Computed values

| formula | symmetry | system | theory | remark | result | observed |
|---|---|---|---|---|---|---|
| SrMnFe4O8 | P-31m | - | r²SCAN+U | - | largest atomic moment 4.21 μB | - |
| NdInSb2 | Cmcm | - | r²SCAN+rVV10 | - | density 6.89 g/cm³; energy above competing phases 62 meV/atom; states at Fermi level 0.23 per eV per atom | - |
| Sc3MgNi2Si4 | Cm | - | r²SCAN | - | energy of formation -0.74 eV per atom | - |
| Cs4Au6S5 | P31m | - | r²SCAN+rVV10 | - | computed band gap 2.48 eV | - |
| K2PdBr2F2 | Pmm2 | - | DD-r²SCANH with spin-orbit coupling | - | computed band gap 4.02 eV | - |
| L12 PtCu3 | - | (111) face | r²SCAN | - | surface energy 1.61 J/m² | - |
| CuIrS3 | P3m1 | - | HSE | - | computed least direct gap 1.91 eV | - |
| SrVN2 | P4/nmm | - | r²SCAN | - | computed least direct gap 0.46 eV | - |
| Ca3Mn5N8 | P-4 | - | r²SCAN | the magnetic order is undecided | largest atomic moment 3.45 μB; magnetisation 0.40 T; size of the spin polarisation at Fermi level 11 % | - |
| Mn3Fe4Pd8Al9 | P4/mmm | - | r²SCAN | - | density 7.52 g/cm³; energy above competing phases 73 meV/atom; cohesive energy 4.47 eV/atom; states at Fermi level 0.33 per eV per atom | - |
| Ni15Al4Sn | P4/mmm | - | r²SCAN | - | computed band gap 0.00 eV | - |
| Sc3Tl2 | Immm | - | r²SCAN | - | volume 23.4 Å³ per atom | - |
| CsCdI3 | R-3m | - | r²SCAN+rVV10 | - | volume 41.7 Å³ per atom | - |
| Cr3AlB2 | Pmmn | - | r²SCAN | - | energy of formation -0.32 eV per atom | - |
| Ni2NbTe2 | Pnma | - | r²SCAN+rVV10 | - | net moment 0.00 μB per atom | - |
| KHCO3 | P21/c | - | PBE0 | - | net moment 0.00 μB per atom | - |
| Pb2HgWO6 | P-1 | - | r²SCAN | - | net moment 0.00 μB per atom | - |
| Sr2YTaO6 | P21/c | - | GGA-PBE | - | volume 14.4 Å³ per atom | volume 14.04 Å³/atom (293 K, diffraction) |
| antiperovskite Cr3GaN | Pm-3m | - | GGA-PBEsol | - | computed band gap 0.00 eV | - |
| BiB3O6 | C2 | - | r²SCAN+rVV10 | - | volume 10.8 Å³ per atom | volume 11.13 Å³/atom (diffraction) |
| Na2TiTeO6 | R-3 | - | r²SCAN | - | volume 12.4 Å³ per atom | - |
| MnGa2F8 | P-1 | - | r²SCAN+rVV10 | - | energy of formation -2.88 eV per atom | - |
| Sr3P2 | P-3m1 | - | r²SCANh | - | energy of formation -1.26 eV per atom | Sr3P2 (phase not stated): formation enthalpy -152 kcal/mol (298 K) |
| PtInGa | P4/nmm | - | r²SCAN | - | density 10.71 g/cm³; energy above competing phases 17 meV/atom; cohesive energy 4.24 eV/atom; states at Fermi level 0.35 per eV per atom | - |
| monoclinic K2AgF4 | - | - | r²SCAN | - | strongest hopping in the frontier d bands 0.012 eV; spread of the frontier d orbitals' levels 0.00 eV; width of the frontier d band 0.13 eV; dimensions in which the strong hoppings join the ions 2 | - |
| KNaNi2F6 | Fm-3m | - | r²SCAN+U | - | energy of formation -2.60 eV per atom | - |
| tavorite-type Fe(SO4)(OH) | - | - | r²SCAN | - | density 3.21 g/cm³; energy above competing phases -11 meV/atom; cohesive energy 4.47 eV/atom | - |
| α-quartz SiO2 | P3221 | - | LDA | - | energy of formation -3.12 eV per atom | formation enthalpy -910.9 kJ/mol (298 K, Kubaschewski thermochemical tables) |
| YMgS2F | P4/nmm | - | r²SCAN | - | volume 17.0 Å³ per atom | - |
| ScTi2Fe2Al3 | P4mm | - | GGA-PBE | - | energy of formation -0.41 eV per atom | - |
| SrGd6Pd3 | P63mc | - | r²SCAN | - | energy of formation -0.46 eV per atom | - |
| BiCrTeO6 | P-31c | - | PBEsol+DMFT at 600 K, paramagnetic | - | largest instantaneous local moment along one axis by DMFT 3.07 μB; paramagnet's largest lasting local moment along one axis by DMFT 2.9 μB; gap of the paramagnet by DMFT 2.7 eV | - |